Computed values

[HSE] BaO₄Sr₃ (space group Pm3̄m): calculated minimum direct band gap = 3.889 eV
[PET-OMat-S (machine-learned potential)] Hf2NiAl (space group Pmm2): G_VRH = 24.05 GPa, Young's modulus (Voigt–Reuss–Hill average) = 67.35 GPa, Poisson's ratio from the Hill-averaged bulk and shear moduli = 0.400, longitudinal wave velocity of the polycrystalline aggregate = 3.719 km/s, transverse elastic wave velocity in the polycrystal = 1.517 km/s, Debye temperature from elastic wave velocities = 196.6 K
[GGA-PBEsol] InGa3Sb4 (space group Pmm2): volume per atom = 30 Å3/atom
[SevenNet-l3i5 (machine-learned potential)] LaAsO4 (space group I41/a): enthalpy of formation = -2.4 eV atom⁻¹ [lab value: LaAsO4 (P21/c): formation enthalpy = -1556.9 kJ/mol (298 K)]
[MACE-MPA-0 (machine-learned potential)] stannite-type Cu₂GeSe₄Zn, +2% isotropic strain within the (001) plane: volume per atom = 23 Å3/atom [lab value: unstrained Cu2GeSe4Zn (I-42m): volume = 21.73 Å³/atom (diffraction)]
[HSE] AsCs₄PZn (space group R3m): enthalpy of formation = -0.5 eV atom⁻¹
[MACE-MPA-0 (machine-learned potential)] Ag₂CuSiTe₄ (space group I4̄2m) (remark: without LO-TO splitting): highest-frequency Γ mode without LO–TO splitting = 302 cm^-1
[PET-OMAD-S (machine-learned potential)] chalcopyrite AgInS₂ (space group I4̄2d): bulk modulus B_0 = 61 GPa [lab value: bulk modulus = 54.1 GPa (chalcopyrite)]
[r²SCAN] Ge₄W₃ (space group I4/mmm): softest optical mode frequency at q = 0 (negative if unstable) = 109.9 cm^-1
[BEEF-vdW] GaZr (space group P4/mmm), cell parameters taken from ZrAl: density of electronic states g(E) within roughly 0.2 eV on either side of the Fermi level = 0.674 states/eV per atom, Fermi-surface average of v_F = 5.392 10⁵ m/s, intraband plasma frequency ω_p (isotropic average) = 5.667 eV, in-plane Drude plasma frequency = 6.109 eV, free-carrier plasma energy in the c direction = 4.658 eV, direction-averaged resistivity scaling figure of merit (ρ_0λ) = 9.741 10⁻¹⁶ Ω m²
[PET-OMAD-S (machine-learned potential)] As₄CdIn₂Si (space group I4̄2m) (remark: without LO-TO splitting): highest-frequency Γ mode without LO–TO splitting = 366 cm^-1
[WC] AlCuLa (space group P6̄2m) (remark: doubtful: it includes the strain energy of another functional's geometry): enthalpy of formation = -0.4 eV atom⁻¹
[r²SCAN] Cl₂F₂PdRb₂ (space group Pmm2): unit cell dimension a = 3.926 angstrom, cell length b = 6.781 angstrom, cell length c = 6.774 angstrom, calculated density = 3.556 g/cm³, average nearest-neighbor distance = 2.348 angstrom
[r²SCAN] AgCs₃K₂Sb₂ (space group R3̄m), -4.5% isotropic strain within the (0001) plane: calculated minimum direct band gap = 1.863 eV
[PBEsol+D3(BJ)] Be₂Br₅ClCs₂ (space group Cm): direction-averaged hole mass m_h (harmonic mean) = 1.820 m_0
[SG4] F₅K₂Sc (space group P4/mmm) (remark: without LO-TO splitting): highest-frequency Γ mode without LO–TO splitting = 530 cm^-1
[AM05] Ti2Ni2Pd (space group C2/m): calculated electronic band gap = 0.0 eV
[HSE] BaGe₂PtSn (space group I4mm): volume per atom = 23 Å3/atom
[GGA-PBEsol] Pd₃PtSr₂ (space group R3̄m), -1.6% isotropic strain within the (101̄0) plane: softest optical mode frequency at q = 0 (negative if unstable) = 80.01 cm^-1
[HISS] ZrTaRh2 (space group P4/mmm): density of electronic states g(E) within roughly 0.2 eV on either side of the Fermi level = 0.438 states/eV per atom, Fermi-surface average of v_F = 4.335 10⁵ m/s
[r²SCAN] OSr₃Zn (space group Pm3̄m): volume per atom = 27 Å3/atom
[r2SCAN+D3(BJ)] AsGa₆N₅ (space group P31m): CBM effective mass = 0.15 m_0
[PET-OMat-S (machine-learned potential)] NaLiAg2Sr2S4 (space group Cm): volume per atom = 23 Å3/atom
[MACE-MPA-0 (machine-learned potential)] MnO (space group P63mc), on the lattice of CdO (remark: without LO-TO splitting): highest-frequency Γ mode without LO–TO splitting = 281 cm^-1 [lab value: unstrained MnO (rhombohedrally distorted rock salt, type-II antiferromagnetic, Fm-3m): highest zone-centre phonon = 293.6 cm⁻¹ (single crystal, 4.3 K, inelastic neutron scattering)]
[r²SCAN] SrPt2Zn3 (space group P6/mmm): volume per atom = 18 Å3/atom
[HSE] Pb6HgS6Se (space group R3m): calculated density = 5.928 g/cm³, average nearest-neighbor distance = 2.722 angstrom, unit cell dimension a = 4.151 angstrom, cell length c = 96.60 angstrom, ⟨d_NN⟩ (Pb site, 4-fold coordination) = 2.920 angstrom
[HSE] Ge₅Si₃W₄ (space group Imm2), under 15 GPa: density of electronic states g(E) within roughly 0.4 eV on either side of the Fermi level = 0.092 states/eV per atom
[PET-OMat-S (machine-learned potential)] Zr2Pt2GaBi (space group I-42d): G_VRH = 55.79 GPa, Young's modulus (Voigt–Reuss–Hill average) = 145.3 GPa, elastic stiffness coefficient c11 = 189.0 GPa, elastic stiffness coefficient c12 = 91.13 GPa, elastic stiffness coefficient c13 = 89.33 GPa, elastic stiffness coefficient c33 = 185.6 GPa
[GGA-PBEsol] B₄TiZr (space group P6/mmm): volume per atom = 9 Å3/atom
[SevenNet-l3i5 (machine-learned potential)] Be₂CdS₅Zn₂ (space group R3m): enthalpy of formation = -0.8 eV atom⁻¹
[LDA] Co2Sn3Pb (space group Fmm2): calculated electronic band gap = 0.0 eV
[r2SCAN+SOC] TiRu2RhAl2 (space group Cmmm), +2.4% uniaxial strain along [010], other dimensions held: density of electronic states g(E) within roughly 0.2 eV on either side of the Fermi level = 0.364 states/eV per atom, total energy per atom referenced to zero strain = 8.720 meV per atom, uniaxial tensile stress (negative in compression) = 8.420 GPa